## K2NaLu3O6 in C2/m
hybrid DFT (HSE06) results
calculated minimum direct band gap: 5.28 eV

## rhombohedral BaCeAs₂ in R3̄m
hybrid DFT (HSE06) results
calculated minimum direct band gap: 1.19 eV

## orthorhombic Tm(SeO₃)Cl in Pnma
hybrid DFT (HSE06) results
remark: 4f levels left out
calculated minimum direct band gap: 6.09 eV

## NaScSe2 in R-3m
hybrid DFT (HSE06) results
calculated minimum direct band gap: 3.05 eV

## NaBa2IO6 in Fm-3m
hybrid DFT (HSE06) results
calculated minimum direct band gap: 4.45 eV

## antifluorite Li₂S in Fm3̄m
DFT (r2SCAN) results
calculated minimum direct band gap: 4.96 eV

## cristobalite-type BAsO₄
hybrid DFT (HSE06) results
calculated minimum direct band gap: 7.26 eV

## tetragonal NbIO₆ in P4̄2₁m
hybrid DFT (HSE06) results
calculated minimum direct band gap: 3.18 eV

## hexagonal InGa₃N₄ in P6₃mc
hybrid DFT (HSE06) results
calculated minimum direct band gap: 2.33 eV
experimental value: InGa3N4 (alloy, P63mc): band gap 2.55 eV (film, 105 nm, 295 K, optical transmission)

## monoclinic InAlSb₂O₈ in C2/c
DFT (r2SCAN) results
calculated minimum direct band gap: 2.48 eV

## orthorhombic NaHgF₃ in Pnma
hybrid DFT (HSE06) results
calculated minimum direct band gap: 2.85 eV

## orthorhombic PbAlF₇ in Imma
hybrid DFT (HSE06) results
calculated minimum direct band gap: 5.56 eV